We ran HSE06 on Zn2NiRe2TeO14 (P-31c) and found that its calculated bandgap energy is 2.81 eV.
When Cs3AgCu2Te2S (Cmcm) is calculated with r2SCANh, the calculated bandgap energy is 2.57 eV.
We ran r2SCAN on MoCoGe (F-43m) and found that its calculated bandgap energy is 0.00 eV.
We ran r2SCAN on Mn2SnO6 (P-31m) and found that its calculated bandgap energy is 1.76 eV.
When LuScO3 (P6_3cm) is calculated with HSE06, the calculated bandgap energy is 4.72 eV.
When Cs2ScCuP2 (P-4m2) is calculated with r2SCAN+rVV10, the calculated bandgap energy is 1.15 eV.
When Sc6WO12 (R-3) is calculated with an optimally tuned hybrid with spin-orbit coupling, the calculated bandgap energy is 5.23 eV.
When L-LiTa3O8 is calculated with DD-r2SCANH with spin-orbit coupling, the calculated bandgap energy is 5.96 eV.
We ran DD-RSH-CAM with spin-orbit coupling on CuAl2PN4 (I-42m) and found that its calculated bandgap energy is 3.91 eV.
When skutterudite Rh2Ge3Se3 is calculated with HSE06, the calculated bandgap energy is 0.96 eV.
When BiMg15ScSi7O32 (Cm) is calculated with r2SCAN0, the calculated bandgap energy is 5.60 eV.
When Be2GaAlSbAsTe2 (P2_1) is calculated with G0W0 with spin-orbit coupling, the calculated bandgap energy is 1.92 eV.
When Sr6Mn2TiGe3O18 (P3m1) is calculated with HSE06, the calculated bandgap energy is 2.51 eV.
We ran HSE06 on ZrTi3O8 (P2/c) and found that its calculated bandgap energy is 4.61 eV.
We ran r2SCAN on Al4Si2C5 (P1) and found that its calculated bandgap energy is 1.92 eV.
We ran HSE06 on wollastonite-2M (CaSiO3) and found that its calculated bandgap energy is 6.71 eV.
When K2MgSnSe4 (I-42m) is calculated with HSE06, the calculated bandgap energy is 2.94 eV.
We ran HSE06 on Cs2CaSiO4 (I-4) and found that its calculated bandgap energy is 5.32 eV.
When BaMg30B42 (P-62m) is calculated with r2SCAN, the calculated bandgap energy is 0.00 eV.
When NaBiS2 (I41/amd) is calculated with HSE06 with spin-orbit coupling, the calculated bandgap energy is 0.28 eV. When NaBiS2 (alloy, Fm-3m) is measured, the band gap is 1.4 eV (nanostructure, optical absorption).
We ran r2SCAN+rVV10 on Cu2HgSnSe2S2 (C2) and found that its calculated bandgap energy is 0.00 eV.
When In2V3Cl8 (C2/m) is calculated with HSE06, the calculated bandgap energy is 3.14 eV.
We ran DD-RSH-CAM with spin-orbit coupling on mullite-type Bi2Al4O9 and found that its calculated bandgap energy is 5.08 eV.
When TlAgMgCdSe4 (Pc) is calculated with r2SCAN, the calculated bandgap energy is 0.68 eV.
When BiScSn6O16 (C2/m) is calculated with HSE06, the calculated bandgap energy is 1.62 eV.
We ran HSE06 on Ba2GeO4 (Pnma) and found that its calculated bandgap energy is 5.93 eV.
We ran HSE06 on Sc2Cr3O12 (Pbcn) and found that its calculated bandgap energy is 3.71 eV.
When PdGa2S4 (P2/c) is calculated with r2SCAN, the calculated bandgap energy is 0.49 eV.
When CuV3O8 (P-1) is calculated with HSE06, the calculated bandgap energy is 2.39 eV.
When Zr4Pb3C3 (R-3m) is calculated with r2SCAN, the calculated bandgap energy is 0.00 eV.
When AgZn2GaSe4 (I-42m) is calculated with r2SCAN, the calculated bandgap energy is 1.25 eV.
We ran DD-r2SCANH with spin-orbit coupling on Al2Te3 (Cmc21) and found that its calculated bandgap energy is 2.47 eV. As measured, Al2Te3 (hexagonal, P63mc) has a band gap of 2.3 eV.